DFT results

| crystal | space group | case | functional | remark | result | measured |
|---|---|---|---|---|---|---|
| Cu1 In2 Sn2 | No. 12 | - | r²SCAN | doubtful | density of states within about 0.2 eV of the Fermi level 0.388 states/eV per atom | - |
| Al1 Cr1 Mo4 N2 | No. 187 | - | GGA-PBEsol | - | density of states within about 0.2 eV of the Fermi level 0.942 states/eV per atom | - |
| Ta3PdPt2 | P4/mmm | - | SOGGA11 | - | density of states within about 0.2 eV of the Fermi level 0.657 states/eV per atom | - |
| 1T-tantalum disulfide | - | under uniaxial strain of +2% in the [11-20] direction, other dimensions fixed | rev-vdW-DF2 | - | density of states within about 0.2 eV of the Fermi level 0.531 states/eV per atom; mean Fermi velocity 5.052 10⁵ m/s; energy relative to the unstrained cell 3.792 meV/atom; uniaxial stress, positive in tension 3.179 GPa | - |
| CrH3 (chromium trihydride) | No. 221 | - | GGA-PBEsol | - | density of states within about 0.2 eV of the Fermi level 0.393 states/eV per atom; mean Fermi velocity 4.049 10⁵ m/s; spin polarisation near the Fermi level 35.35 %; largest spin moment on one atom 1.581 μB | - |
| BaNi3 | R-3m | +1.5% biaxial strain in the (0001) plane | TM | - | density of states within about 0.2 eV of the Fermi level 0.944 states/eV per atom; mean Fermi velocity 2.767 10⁵ m/s | - |
| CrS (chromium(II) sulfide) | No. 194 | in the CrSe lattice | PBEsol+SOC | - | density of states within about 0.2 eV of the Fermi level 0.764 states/eV per atom; largest spin moment on one atom 3.389 μB; largest orbital moment on one atom, in size 0.022 μB | unstrained CrS (C2/c): ordered moment 3.4 μB (for Cr, 77 K) |
| Te6 Ti1 V1 Zr1 | No. 8 | - | rVV10 | - | density of states within about 0.2 eV of the Fermi level 0.620 states/eV per atom; spin polarisation near the Fermi level 58.64 %; largest spin moment on one atom 1.585 μB | - |
| Co1 Mn1 Ni2 Pd2 | No. 10 | - | AM05 | - | density of states within about 0.2 eV of the Fermi level 1.133 states/eV per atom; spin polarisation near the Fermi level -31.42 %; largest spin moment on one atom 3.224 μB | - |
| MoTi2NbN4 | R3m | - | TASK | - | density of states within about 0.2 eV of the Fermi level 0.440 states/eV per atom | - |
| Hg4AgAl3 | P4/mmm | - | HSEsol+SOC | - | density of states within about 0.2 eV of the Fermi level 0.330 states/eV per atom | - |
| Ba1 Pb6 Zn1 | No. 123 | - | GGA-PBEsol | - | density of states within about 0.2 eV of the Fermi level 0.407 states/eV per atom; shear modulus (Hill average) 5.52 GPa; Young's modulus (Hill average) 15.83 GPa; elastic constant C11 43.99 GPa; elastic constant C12 37.62 GPa; elastic constant C13 32.15 GPa | - |
| Hf2 N2 Zr1 | No. 160 | under 10 GPa pressure | LAK | - | density of states within about 0.2 eV of the Fermi level 0.265 states/eV per atom | - |
| As4 Hf2 Pd1 | No. 115 | strained +0.75% in shear between [110] and [001] | LDA | - | density of states within about 0.2 eV of the Fermi level 0.351 states/eV per atom | - |
| Cu3 Lu2 Y1 | No. 123 | in the YLu2Au3 lattice | mBEEF | - | density of states within about 0.2 eV of the Fermi level 0.533 states/eV per atom | - |
| BaRh2B2 | I4/mmm | - | GGA-PBEsol | - | density of states within about 0.2 eV of the Fermi level 0.256 states/eV per atom | - |
| As2 O1 Sc2 Tl2 | No. 139 | - | r²SCAN | - | density of states within about 0.2 eV of the Fermi level 0.114 states/eV per atom | - |
| Ni2 Sc3 Zn1 | No. 123 | - | GGA-PBEsol | - | density of states within about 0.2 eV of the Fermi level 0.684 states/eV per atom | - |
| NbIr | P4/mmm | -0.8% biaxial strain in the (100) plane | r²SCAN | - | density of states within about 0.2 eV of the Fermi level 0.764 states/eV per atom; mean Fermi velocity 6.457 10⁵ m/s; energy relative to the unstrained cell 3.544 meV/atom; mean in-plane stress, positive in tension -4.306 GPa | - |
| Al1 Cu4 Sc5 | No. 123 | uniaxially strained by +1.5% along [100] | SG4 | - | density of states within about 0.2 eV of the Fermi level 0.714 states/eV per atom; energy relative to the unstrained cell 0.876 meV/atom; uniaxial stress, positive in tension 1.155 GPa | - |
| hexagonal plutonium sesquioxide | - | under uniaxial strain of +3.6% in the [11-20] direction, other dimensions fixed | SOGGA11 | doubtful | density of states within about 0.2 eV of the Fermi level 1.877 states/eV per atom; spin polarisation near the Fermi level 100 % | - |
| Hf1 Pd8 | No. 139 | - | AM05 | - | density of states within about 0.2 eV of the Fermi level 0.970 states/eV per atom | - |
| Mo4 Sc1 W1 | No. 12 | - | SG4 | - | density of states within about 0.2 eV of the Fermi level 0.668 states/eV per atom | - |
| 2H-niobium disulfide | - | uniaxially strained by -0.75% along [1-100] | rev-vdW-DF2 | - | density of states within about 0.2 eV of the Fermi level 0.892 states/eV per atom; energy relative to the unstrained cell 0.576 meV/atom; uniaxial stress, positive in tension -1.208 GPa | - |
| Pb2FeTaO6 (lead iron tantalate) | No. 25 | - | GGA-PBEsol | not the ground state | density of states within about 0.2 eV of the Fermi level 0.307 states/eV per atom; spin polarisation near the Fermi level -47.26 %; largest spin moment on one atom 3.284 μB | Pb2FeTaO6 (alloy, R3m): ordered moment 3.08 μB (for Fe, 10 K, neutron powder diffraction) |
| La1 Pd2 Zn2 | No. 139 | - | HSE06 | - | density of states within about 0.2 eV of the Fermi level 0.397 states/eV per atom; shear modulus (Hill average) 16.94 GPa; Young's modulus (Hill average) 47.82 GPa; elastic constant C11 110.6 GPa; elastic constant C12 68.63 GPa; elastic constant C13 85.40 GPa | - |
| Hf2 Pt3 Ru3 | No. 47 | in the Hf2Pt3Ni3 lattice | r²SCAN | - | density of states within about 0.2 eV of the Fermi level 0.752 states/eV per atom | - |
| Fe1 Ni4 Pd4 | No. 139 | (110) biaxial strain, ε_∥ = +3%, ε_⊥ = 0 | GGA-PBEsol | - | density of states within about 0.2 eV of the Fermi level 1.103 states/eV per atom; spin polarisation near the Fermi level -70.62 %; largest spin moment on one atom 3.159 μB; energy relative to the unstrained cell 28.10 meV/atom; mean in-plane stress, positive in tension 11.24 GPa | - |
| Ca1 Fe1 O6 Ra1 Sr1 | No. 216 | - | r²SCAN | - | density of states within about 0.2 eV of the Fermi level 0.413 states/eV per atom; spin polarisation near the Fermi level -99.94 %; largest spin moment on one atom 2.386 μB | - |
| ordered Hf0.5Ti2.5Sn2 | No. 83 | (001)-plane biaxial strain: +1.5% | GGA-PBEsol | - | density of states within about 0.2 eV of the Fermi level 0.928 states/eV per atom; energy relative to the unstrained cell 5.634 meV/atom; mean in-plane stress, positive in tension 3.145 GPa | - |
| CaF2-type platinum dialuminide | - | - | GGA-PBEsol | - | density of states within about 0.2 eV of the Fermi level 0.392 states/eV per atom; mean Fermi velocity 9.994 10⁵ m/s | - |
| Ag1 Au1 Lu1 | No. 107 | - | r²SCAN | - | density of states within about 0.2 eV of the Fermi level 0.314 states/eV per atom; mean Fermi velocity 7.131 10⁵ m/s; shear modulus (Hill average) 43.61 GPa; Young's modulus (Hill average) 115.0 GPa; elastic constant C11 134.8 GPa; elastic constant C12 94.24 GPa | - |